Calculated properties

When HfZrN2 in P4/mmm is calculated with PET-OMAD-S (machine-learned potential), the cell volume per atom is 11.6 Å³/atom.

As measured, MoGe2 (Pnma) has a volume of 15.65 Å³/atom (diffraction). We ran SevenNet-l3i5 (machine-learned potential) on β-molybdenum digermanide in I4/mmm and found that its cell volume per atom is 15.4 Å³/atom.

When Sc2Ti2Se7 in C2/m is calculated with MACE-MPA-0 (machine-learned potential), the cell volume per atom is 28.3 Å³/atom.

We ran DFT (LDA) on Ga₄TeSeS₂ in P3m1 (under biaxial strain of +1.6% in the (0001) plane) and found that its cell volume per atom is 24.3 Å³/atom.

We ran DFT (r2SCAN) on SrLaAlO₄ (strontium lanthanum aluminate) in I4mm and found that its cell volume per atom is 12.7 Å³/atom.

We ran MACE-MPA-0 (machine-learned potential) on Sr₂MgBiO₆ in Fm3̄m and found that its cell volume per atom is 14.4 Å³/atom.

When HfTi₃Si₄ in Pmn2₁ (Pmn21 configuration, 40% heteroatomic pairs) is calculated with DFT (r2SCAN), the cell volume per atom is 15.3 Å³/atom.

When Mg₂HfTiO₆ in Fm3̄m is calculated with DFT-PBE, the cell volume per atom is 12.4 Å³/atom.

When ε-indium monoselenide is calculated with CHGNet 0.3.0+D3(BJ) (machine-learned potential), the cell volume per atom is 29.1 Å³/atom.

Measurements on LiNbO3 (R3c) find a volume of 10.61 Å³/atom (293 K, diffraction). When ferroelectric LiNbO3 in R3c (started as Cc) is calculated with MACE-MPA-0 (machine-learned potential), the cell volume per atom is 11.2 Å³/atom.

In the lab, Sn6SiO8 (P63mc) shows a volume of 18.77 Å³/atom (diffraction). When Sn6SiO8 in P63mc is calculated with DFT-PBEsol, the cell volume per atom is 17.9 Å³/atom.

We ran DFT (r2SCAN) on Cd₂STe in Cm and found that its cell volume per atom is 30.0 Å³/atom.

When In₃B₃Sb₅As in P3m1 is calculated with DFT-PBE, the cell volume per atom is 24.1 Å³/atom.

In experiments on PbTe (Fm-3m), the volume is 29.18 Å³/atom (diffraction). When rock-salt lead telluride is calculated with PET-OMAD-S (machine-learned potential), the cell volume per atom is 33.4 Å³/atom.

When TaNb₃As₂N₂ in Cm is calculated with r2SCAN+rVV10, the cell volume per atom is 14.2 Å³/atom.

In experiments on unstrained AgInS2 (I-42d), the volume is 24.16 Å³/atom (diffraction). We ran PET-OMat-S (machine-learned potential) on chalcopyrite silver indium sulfide in I4̄2d (under biaxial strain of +3% in the (110) plane) and found that its cell volume per atom is 26.0 Å³/atom.